1. beta-Ga2Se3 (Cc): HSE computed band gap E_g 2.11 eV; vs measured: band gap = 2.28 eV (optical absorption edge)
2. monoclinic ZrO2 (P21/c): r²SCAN computed band gap E_g 4.16 eV; vs measured: band gap = 5.5 eV
3. BaAl2Se4 (#66): HSE computed band gap E_g 4.03 eV
4. AlGeTe (R-3m): DD-r2SCANH with spin-orbit coupling computed band gap E_g 1.35 eV
5. TbSF (P4/nmm): HSE (remark: 4f levels left out) computed band gap E_g 2.17 eV
6. Bi2MgTiO6 (#14): DD-r2SCANH with spin-orbit coupling computed band gap E_g 3.24 eV
7. As2Te2Se (R-3m): HSE computed band gap E_g 0.83 eV; vs measured: As2Te2Se (amorphous): optical gap = 0.89 eV (optical absorption edge)
8. BiO2 (C2/c): HSE computed band gap E_g 2.25 eV; vs measured: optical gap = 2.0 eV (monoclinic, powder, UV-Vis diffuse reflectance)
9. AsSe2 (#5): HSE computed band gap E_g 1.77 eV
10. half-Heusler ScRhTe: HSE computed band gap E_g 1.07 eV
11. AgAuCl4 (C2/c), start: r²SCAN: GW (G0W0 from r2SCAN) computed band gap E_g 2.14 eV
12. arsenopyrite-type RuSbTe: HSE computed band gap E_g 1.07 eV; vs measured: band gap = 0.5 eV (thermal gap, from data above 500 K, resistivity vs temperature)
13. Hf2TiN2 (#166): r²SCAN computed band gap E_g 0.00 eV
14. Sc3Ga5O12 (#230): G0W0 with spin-orbit coupling computed band gap E_g 6.28 eV
15. defect chalcopyrite ZnIn2Se4: r2SCAN+rVV10 computed band gap E_g 1.47 eV; vs measured: band gap = 1.82 eV
16. Dy3AlS6 (#36): r²SCAN (remark: 4f levels left out) computed band gap E_g 2.61 eV
17. Ba2PrSbO6 (#148): HSE (remark: 4f levels left out) computed band gap E_g 5.71 eV
18. RbCaAs (#194): HSE computed band gap E_g 1.38 eV
19. LiSbO3 (#52): HSE computed band gap E_g 4.38 eV
20. Mg3Nb6O11 (#164): HSE computed band gap E_g 1.22 eV
21. CdSb4Te7 (#164): HSE computed band gap E_g 0.53 eV
22. Cu2ZnSiTeS3 (#8): DD-r2SCANH with spin-orbit coupling computed band gap E_g 1.99 eV
23. Mg3ZnTe4 (P-43m): HSE computed band gap E_g 2.82 eV
24. Ag2CuFeO4 (#10): r2SCAN+U computed band gap E_g 0.42 eV
25. ordered Cd0.75Zn0.25Se (#121): HSE computed band gap E_g 1.65 eV
26. Cs5Te3 (I4/m): DD-r2SCANH with spin-orbit coupling computed band gap E_g 1.87 eV
27. hexagonal La2O3 (#164): an optimally tuned hybrid with spin-orbit coupling computed band gap E_g 5.78 eV; vs measured: band gap = 5.8 eV (hexagonal)
28. Mn3Co4Si (#166): r²SCAN computed band gap E_g 0.00 eV
29. Ba6ThO8 (#225): HSE computed band gap E_g 4.07 eV
30. MgGa2SnN4 (#121): DD-r2SCANH with spin-orbit coupling computed band gap E_g 2.81 eV
31. ordered CuAlTe0.5S1.5 (#5): HSE computed band gap E_g 2.39 eV
32. MgV2O5 (#63): HSE computed band gap E_g 3.84 eV